Simulation summary

1. orthorhombic CsAsI4 (space group Cmmm, #65): PET-OMAD-S (machine-learned potential) volume 48 Å³/atom
2. monoclinic SnSi2O6 (space group C2, #5), uniaxial [100] strain of +1.5%: PBEsol lowest optical phonon at the zone centre (negative if imaginary) 106.1 cm⁻¹
3. rhombohedral ordered In0.5Al0.5ScO3 (space group R3, #146): MACE-MPA-0 (machine-learned potential) energy of formation -3.0 eV/atom
4. orthorhombic Ag3CuIn4 (space group Pmm2, #25), ε_biax = +1.5% in the (001) plane, all other strains zero: PET-OMat-S (machine-learned potential) energy relative to the unstrained cell 3.921 meV/atom, mean in-plane stress, positive in tension 1.917 GPa
5. GeO, nanosheet: PBE calculated band gap 3.0 eV
6. monoclinic ordered Hf0.25Zr0.75O2 (space group C2/c, #15): PBEsol mean electron mass 0.80 m_e
7. AlN, biaxially strained by -0.8% in the (10-10) plane: MEAM (force field) energy relative to the unstrained cell 1.231 meV/atom, mean in-plane stress, positive in tension -2.377 GPa
8. tetragonal GeZrSi2O8 (space group I-4m2, #119): RPBE mean electron mass 0.39 m_e
9. trigonal ordered MnS0.5Te0.5 (space group P3m1, #156): PBEsol (remark: doubtful: it includes the strain energy of another functional's geometry) energy of formation -0.2 eV/atom
10. cubic Lu2Si2O7 (space group Fd-3m, #227), uniaxial [110] strain of +1%: r²SCAN (remark: doubtful) hole mass (harmonic mean over directions) 1.343 m_e
11. tetragonal ordered Ge0.25Sn0.75O (space group P4mm, #99): r²SCAN (remark: doubtful: it includes the strain energy of another functional's geometry) energy of formation -1.3 eV/atom
12. cubic SrPbO3 (space group Pm-3m, #221): PBE energy of formation -1.6 eV/atom; vs measured: SrPbO3 (Pnma): formation enthalpy = -949.4 kJ/mol (powder, 298.15 K, isoperibol solution calorimetry in 6M HCl)
13. monoclinic ordered Mg0.5Hg0.5S5 (space group C2/m, #12): PBE+D3(BJ) volume 22 Å³/atom
14. cubic Ba2CdOsO6 (space group Fm-3m, #225): rev-vdW-DF2 volume 15 Å³/atom
15. rhombohedral ordered CdS0.2Se0.4Te0.4 (space group R3m, #160): SevenNet-0 (machine-learned potential) volume 32 Å³/atom
16. rhombohedral BaTiO3 (space group R3m), -1% biaxial strain in the (0001) plane: PBEsol strain normal to the (0001) plane 0.351 %
17. orthorhombic TiWO5 (space group Pmm2, #25), uniaxial [010] strain of -0.8%: LDA (remark: doubtful: the gap is so narrow that the bands may be crossed or inverted) calculated smallest direct gap 0.382 eV
18. tetragonal KAgPbN2 (space group P-4m2, #115): PBE (remark: without LO-TO splitting) top optical phonon 260 cm-1
19. monoclinic InB2N2P (space group Cm, #8): rVV10 mean distance from the In site to its 2 nearest neighbours 2.142 Å
20. tetragonal LaRhGe3 (space group I4mm, #107): PBEsol resistivity times mean free path, ρλ (along c) 18.80 10⁻¹⁶ Ω m²
21. tetragonal Sb (space group I4_1/amd, #141): PBEsol (remark: without LO-TO splitting) top optical phonon 109 cm-1; vs measured: Sb (rhombohedral beta-antimony, R-3m): highest zone-centre phonon = 150.1 cm⁻¹ (Raman microscopy)
22. orthorhombic ordered Mo0.25W0.75S2 (space group Imm2, #44), biaxially strained by -1.6% in the (001) plane: MACE-MPA-0+D3(BJ) (machine-learned potential) energy relative to the unstrained cell 5.092 meV/atom, mean in-plane stress, positive in tension -2.960 GPa
23. orthorhombic CrO3 (space group Ama2, #40), biaxially strained by -3.6% in the (001) plane: PBE+D3(BJ) (remark: doubtful: the k-points may have missed a band edge, or a crossing of bands) mean electron mass 5.14 m_e
24. monoclinic AuTeI (space group P2_1/c, #14), ε_biax = +3% in the (010) plane, all other strains zero: LDA calculated smallest direct gap 0.906 eV; vs measured: unstrained AuTeI (P21/c): optical gap = 0.9 eV (approximate value, spectral reflectance)
25. willemite-II Si3N4, pressure: 4 GPa: PBEsol lattice constant a 6.425 Å, density 3.514 g/cm³, mean distance to the nearest neighbour 1.740 Å, shortest distance from N to its first shell of neighbours 1.740 Å, longest distance from N to its first shell of neighbours 1.740 Å, change in volume -1.488 %; vs measured: Si3N4 (phase not stated) at ambient pressure: density = 3.184 g/cm³
26. orthorhombic Fe4Co3Ni (space group Cmmm, #65), uniaxial [010] strain of +0.75%: r²SCAN net moment 2.3 μB/atom
27. trigonal Mg2ZnO3 (space group P-3m1, #164), ε_biax = +2% in the (0001) plane, all other strains zero: GW (G0W0 from PBE) calculated smallest direct gap 5.268 eV
28. monoclinic Ag (space group C2/m, #12), biaxially strained by -1.2% in the (001) plane: SCC-DFTB (tight binding) calculated band gap 0.0 eV; vs measured: unstrained Ag (Fm-3m): band gap = 0 eV (a metal, no gap)
29. monoclinic B4As3Sb (space group Cm, #8), biaxially strained by -3% in the (001) plane: LDA energy relative to the unstrained cell 27.24 meV/atom, mean in-plane stress, positive in tension -10.51 GPa
30. monoclinic YNbPtZn (space group Pm, #6), biaxially strained by +0.5% in the (001) plane: PBE lattice constant a 3.430 Å, lattice constant b 4.479 Å, lattice constant c 5.211 Å, density 9.354 g/cm³, mean distance to the nearest neighbour 2.699 Å, shortest distance from Nb to its first shell of neighbours 2.638 Å
31. trigonal Al3PAs2 (space group P3m1, #156): PET-MAD-S 1.6+D3(BJ) (machine-learned potential) shear modulus (Hill average) 42.34 GPa, Young's modulus (Hill average) 106.6 GPa, elastic constant C11 138.9 GPa, elastic constant C12 45.40 GPa, elastic constant C13 36.41 GPa, elastic constant C33 149.0 GPa
32. FeSi-type OsSi, biaxially strained by -2% in the (111) plane: MACE-MPA-0 (machine-learned potential) (remark: without LO-TO splitting) top optical phonon 435 cm-1